First-principles data

Compound	Space group	System	Functional	Result	observed
RbZn4P3	No. 166	-	r2SCAN meta-GGA	net magnetic moment 0.00 μB per atom	-
CuAlOSe	No. 14	-	HSE06 hybrid DFT	theoretical least direct gap 2.19 eV; theoretical band gap with spin-orbit coupling 2.13 eV	-
Sr7Al12MoO24Se2	No. 8	-	HSE06 hybrid DFT	theoretical band gap 2.60 eV	-
Ga2AlN3	Cmc21	-	HSE06 hybrid DFT	theoretical least direct gap 4.02 eV; theoretical band gap with spin-orbit coupling 4.01 eV	Ga2AlN3 (alloy, P63mc): band gap = 4.09 eV (film, photoluminescence peak)
MnIrAl2	No. 123	(110)-oriented surface	r2SCAN meta-GGA	work function 4.70 eV	-
CuInSnS4	No. 82	-	r2SCAN meta-GGA	formation energy -0.55 eV per atom	-
MgZr2Cu	No. 123	-	r2SCAN meta-GGA	bulk modulus 80 GPa	-
K3Au3I8	No. 15	-	r2SCAN+rVV10	bulk modulus 16 GPa	-
Ho3TlC	Pm-3m	-	RPA on RPBE's orbitals, for r2SCAN+rVV10's lowest face	surface energy by the RPA 1.41 J/m²	-
Ta4CN	C2/m	-	r2SCAN meta-GGA	net magnetic moment 0.00 μB per atom	-
ordered YTe0.25S0.75	No. 194	-	r2SCAN meta-GGA	shear modulus 46 GPa; Young's modulus 118 GPa	-
Y6Al2SiS14	No. 143	-	an estimate of Ce³⁺'s light (r2SCAN+U ΔSCF and a learned potential's force constants, scaled to measurement)	estimated energy of Ce³⁺'s 5d-4f emission 2.49 eV	-